Experimentally, Rb (Im-3m) has a volume of 88.70 Å³/atom (90 K, diffraction).
Task: estimate the r²SCAN result for Rb (rubidium) (P6₃/mmc).
Answer: volume per atom 95.4 Å^3/atom

As measured, LiIO3 (P63) has a band gap of 4.37 eV (298 K).
Task: estimate the HSE result for γ-lithium iodate.
Answer: computed direct gap E_g^dir 5.32 eV and bandgap calculated with spin–orbit coupling (SOC) 5.24 eV

Task: estimate the HSE result for F₆Fr₂NaY (Fm3̄m).
Answer: net spin moment 0.00 μ_B/atom

Task: estimate the r²SCAN result for LiP₃S₂ (P3̄m1).
Answer: ρ_calc 2.91 g/cc, signed distance to the hull of all other phases (positive above) 354 meV per atom, energy of cohesion 3.13 eV atom⁻¹ and total DOS at the Fermi energy 0.15 per eV per atom

Task: estimate the HSE06+D3 result for Y2O2Se (P-3m1).
Answer: volume per atom 16.6 Å^3/atom

Q: What does r²SCAN give for Cu₂Na₂Te₃Zn (P6₃mc)?
A: The smallest direct gap of the r2SCAN band structure underlying the model is 0.67 eV.

Task: estimate the GGA-PBEsol result for CPbTb₂ (P6₃/mmc).
Answer: enthalpy of formation -0.51 eV atom⁻¹

Task: estimate the HSE result for CsH₄O₅Sb (I222).
Answer: net spin moment 0.00 μ_B/atom

Experimentally, CoTe2 (Pnnm) has a band gap of 0 eV (a metal, no gap).
Task: estimate the r²SCAN result for 1T-cobalt ditelluride.
Answer: computed band gap 0.00 eV

Q: What does r²SCAN, static, by perturbation theory give for chalcopyrite lithium indium telluride (I4̄2d)?
A: The powder average of the second-order non-linear coefficient d at zero frequency is 40.58 pm/V and the largest zero-frequency second-harmonic coefficient d for co-polarized fields is 55.44 pm/V.

Task: estimate the r²SCAN+rVV10 result for Be₅Ir₂Pt₂ (I4/mmm).
Answer: volume per atom 10.7 Å^3/atom

Q: What does r²SCAN+rVV10 give for braggite (PdPt₃S₄)?
A: The effective mass of electrons is 0.71 m0.